Simulation summary

compound	symmetry	system	method	remark	result	experiment
Sr2RuBiO6	P4/mmm	-	MACE-MPA-0 (machine-learned potential)	-	lowest optical phonon frequency at Γ (imaginary shown as negative) -133.9 1/cm	-
NaLaTi2O6	P4/mmm	-	MACE-MPA-0 (machine-learned potential)	-	K_0 189 GPa	-
GdLaNi4	F-43m	-	PET-OMat-S (machine-learned potential)	-	E_form -0.35 eV per atom	-
SiGe	I212121	-	PET-OMat-S (machine-learned potential)	-	Voigt–Reuss–Hill shear modulus 52.39 GPa; Hill-averaged Young's modulus 126.4 GPa; polycrystalline Poisson's ratio ν (Hill average) 0.207; Vickers hardness predicted by an empirical model 7.911 GPa; polycrystalline P-wave velocity 6.098 km s⁻¹; polycrystalline transverse sound velocity 3.708 km s⁻¹	-
GaB3N2P2	P3m1	keeping the AlB3N2P2 lattice	rev-vdW-DF2	-	average electron effective mass 0.34 mₑ	-
GaAlAs2	Cm	-	r2SCAN	-	V/N 22.8 Å³/atom	-
PbSi5C3Ge3	P3m1	-	PET-MAD-S 1.6 (machine-learned potential)	without LO-TO splitting	highest optical phonon frequency at Γ 852 1/cm	-
BiSbSeTe2	Cm	under uniaxial strain of -2.4% in the [100] direction	r2SCAN+D3(BJ)	-	V/N 31.6 Å³/atom	-
TiMoN2	P63/mmc	-	PET-OMAD-S (machine-learned potential)	-	V/N 9.6 Å³/atom	-
Zr3AlC2 MAX phase	-	-	PBEsol+SOC	-	density of states N(E) averaged over approximately E_F ± 0.4 eV 0.303 states/eV per atom	-
CrZrN2	P4/mmm	-	MS2	-	density of states N(E) averaged over approximately E_F ± 0.2 eV 0.316 states/eV per atom; Fermi velocity averaged over the Fermi surface 6.220 10⁵ m/s; spin polarization P close to the Fermi level -0.90 %; largest atomic spin magnetic moment 2.457 μ_B	-
AuMnSn	F-43m	-	PBE	-	E_form -0.06 eV per atom	-
Si5C7	Cm	(010)-plane biaxial strain: +0.5%	SevenNet-l3i5 (machine-learned potential)	-	ΔE vs. the undeformed cell 0.382 meV per atom; average of the two in-plane principal stresses (tension taken as positive) 1.095 GPa	-
Hf4Si3Ge	P2/m	-	PBE	-	average nearest-neighbor distance at the 12-coordinate Hf site 2.983 Å	-
InGaS3	P63/mmc	-	WC	-	calculated VBM–CBM gap 0.00 eV	InGaS3 (P61): band gap = 2.73 eV (imaging spectroscopic ellipsometry)
Bi2Te3	-	ultrathin sheet	r2SCAN	-	E_vac − E_VBM 5.48 eV	-